Calculated properties

Q: What does HSE06 give for SnHgK2Te4 [I-4]?
A: The theoretical band gap is 1.48 eV.

Q: What does r²SCAN give for Al2Sc5LuLa8O24 [P-1]?
A: The energy above competing phases is 30 meV/atom and the cohesive energy is 7.02 eV/atom.

Task: estimate the strained cells' levels (r2SCAN, without spin-orbit coupling) result for Pb2SeS [R-3m] (temperature: 600, bands: hse06, carriers: holes, doping: 19).
Answer: holes' deformation potential 3.9 eV

Task: estimate the r2SCAN, with independent particles result for AlMg3N3 [R3m] (gap: own, wavelength: 193, period: 100, width: 30, height: 150).
Answer: film's refractive index n at 193 nm 2.23 and film's extinction coefficient k at 193 nm 1.04

Q: What does r2SCAN+rVV10 give for SnGeF6 [R-3]?
A: The formation energy is -2.61 eV/atom.

Task: estimate the r2SCAN+rVV10 result for GaBeAsTe [P3m1].
Answer: density 5.19 g/cm³, energy above competing phases 26 meV/atom and cohesive energy 3.55 eV/atom

Q: What does r²SCAN give for Al4Cr2SiB2 [Cmmm]?
A: The net magnetic moment is 0.00 μB/atom.

Q: What does r²SCAN give for Au3Pt9Ba4 [R-3m]?
A: The density is 11.91 g/cm³, the energy above competing phases is 62 meV/atom, the cohesive energy is 4.98 eV/atom and the states at Fermi level is 0.47 per eV per atom.

Task: estimate the r2SCAN+rVV10 result for InGa2N3 [Pna21].
Answer: volume 12.5 Å³/atom

Q: What does HSEsol give for Al2NaRbTe4 [P4/mcc]?
A: The formation energy is -0.86 eV/atom.

Task: estimate the r2SCAN+rVV10 result for Sn4InSb7 [P-3m1].
Answer: mean ε2 of the transitions between bands from 800 to 2500 nm 59.9, mean absorption of a small sphere in water from 700 to 1350 nm 1.7 μm² per μm³ and mean absorption of a small sphere in water from 400 to 700 nm 5.6 μm² per μm³

Q: What does r²SCAN give for Ni2RbP2 [I4/mmm]?
A: The theoretical band gap is 0.00 eV.

Task: estimate the r²SCAN result for trilithium tantalate (Li3TaO4) [P2/c].
Answer: theoretical band gap 5.03 eV
In the lab, Li3TaO4 (alloy, Fm-3m) shows a band gap of 4.65 eV.

Task: estimate the r2SCAN+U result for Ag3NiCoMnO6 [C2] (temperature: 300) (remark: without scattering by spins).
Answer: lattice thermal conductivity in its best direction at 300 K by the Boltzmann equation in r2SCAN+U 32.57 W/(m K), mean lattice thermal conductivity with one isotope of each element at 300 K by the Boltzmann equation in r2SCAN+U 27.67 W/(m K), lattice thermal conductivity along a at 300 K by the Boltzmann equation in r2SCAN+U 25.28 W/(m K), lattice thermal conductivity along b at 300 K by the Boltzmann equation in r2SCAN+U 23.45 W/(m K) and lattice thermal conductivity along c at 300 K by the Boltzmann equation in r2SCAN+U 31.89 W/(m K)

Q: What does PBEsol give for Cd3HgGeTe6 [Cc] (temperature: 300)?
A: The lattice thermal conductivity in its best direction at 300 K by the Boltzmann equation in PBEsol is 0.36 W/(m K), the mean lattice thermal conductivity with one isotope of each element at 300 K by the Boltzmann equation in PBEsol is 0.34 W/(m K), the share of the heat-carrying phonons' scattering that is by four-phonon collisions at 300 K by the Boltzmann equation in PBEsol is 19.9 %, the free path beyond which half of the heat is carried at 300 K by the Boltzmann equation in PBEsol is 25.7 nm, the lattice thermal conductivity along a at 300 K by the Boltzmann equation in PBEsol is 0.36 W/(m K) and the lattice thermal conductivity along b at 300 K by the Boltzmann equation in PBEsol is 0.34 W/(m K).

Q: What does r²SCAN give for barium selenite (BaSeO3) [R3m] (remark: without LO-TO splitting)?
A: The highest zone-center phonon frequency is 752 cm-1.